Q: What does PET-OMAD-S+D3(BJ) (machine-learned potential) give for sulfur (No. 154)?
A: The average volume per atom is 20.3 A^3/atom.
As measured, S (Fddd) has a volume of 25.52 Å³/atom (diffraction).

Q: What does DFT-PBE give for PtSnSe (No. 198)?
A: The average volume per atom is 21.5 A^3/atom.

Q: What does optB88-vdW give for face-centered cubic aluminum?
A: The average volume per atom is 16.6 A^3/atom.
As measured, it has a volume of 16.41 Å³/atom (diffraction).

Q: What does DFT-PBEsol give for CsRbPdCl6 (F-43m)?
A: The average volume per atom is 27.9 A^3/atom.

Task: estimate the DFT-PBE result for Al5NbC6 (No. 12).
Answer: average volume per atom 10.0 A^3/atom

Q: What does DFT-PBEsol give for rhodium germanide (No. 62)?
A: The average volume per atom is 14.8 A^3/atom.
Experimentally, it has a volume of 15.01 Å³/atom (diffraction).

Q: What does MACE-MPA-0 (machine-learned potential) give for ordered Na0.25Li0.75CuO (No. 44)?
A: The average volume per atom is 13.1 A^3/atom.

Q: What does PET-MAD-S 1.6 (machine-learned potential) give for Sr4H3F5 (P-43m)?
A: The average volume per atom is 16.2 A^3/atom.

Q: What does MACE-MPA-0+D3(BJ) (machine-learned potential) give for SnGeSe4 (C2/m)?
A: The average volume per atom is 23.5 A^3/atom.

Task: estimate the DFT-PBE result for ordered CsIn0.5Al0.5Br2Cl (No. 139).
Answer: average volume per atom 35.6 A^3/atom

Q: What does rev-vdW-DF2 give for WO2F2 (Pmc21)?
A: The average volume per atom is 19.5 A^3/atom.

Q: What does PET-MAD-S 1.6 (machine-learned potential) give for Ti2CN (No. 59)?
A: The average volume per atom is 9.9 A^3/atom.

Q: What does DFT-r2SCAN give for Au3Ag4In5 (No. 8)?
A: The average volume per atom is 20.4 A^3/atom.

Task: estimate the PET-OMat-S (machine-learned potential) result for NbMnN (No. 109) (remark: doubtful: it relaxed to a cell whose proportions differ from the given one's by over 8%).
Answer: average volume per atom 12.6 A^3/atom

Q: What does PBE+D3 give for ordered SnS0.5Se1.5 (No. 6)?
A: The average volume per atom is 25.9 A^3/atom.

Q: What does DFT (LDA) give for Ni6AlSi (No. 123)?
A: The average volume per atom is 10.3 A^3/atom.

Q: What does MACE-MPA-0 (machine-learned potential) give for Ni2SiGe (Pmc21)?
A: The average volume per atom is 12.9 A^3/atom.

Task: estimate the SevenNet-0 (machine-learned potential) result for zirconium monosulfide (No. 129).
Answer: average volume per atom 18.4 A^3/atom
Measurements on it find a volume of 19.88 Å³/atom (diffraction).

Task: estimate the MACE-MPA-0 (machine-learned potential) result for TiSnSi2O8 (No. 156).
Answer: average volume per atom 21.8 A^3/atom

Task: estimate the MACE-MPA-0 (machine-learned potential) result for ordered Zr0.5Ti0.5GeO4 (No. 71).
Answer: average volume per atom 10.9 A^3/atom

Task: estimate the DFT-PBE result for In3AsSb2 (I-4m2).
Answer: average volume per atom 34.2 A^3/atom

Task: estimate the DFT-PBE result for D022 VAl3 (I4/mmm).
Answer: average volume per atom 14.8 A^3/atom

Q: What does PET-MAD-S 1.6 (machine-learned potential) give for Zr3SnGeC3 (No. 160)?
A: The average volume per atom is 17.6 A^3/atom.

Q: What does MEAM (force field) give for TiAl2 (Cmmm)?
A: The average volume per atom is 16.5 A^3/atom.
Measurements on TiAl2 (Cmmm) find a volume of 16.09 Å³/atom (diffraction).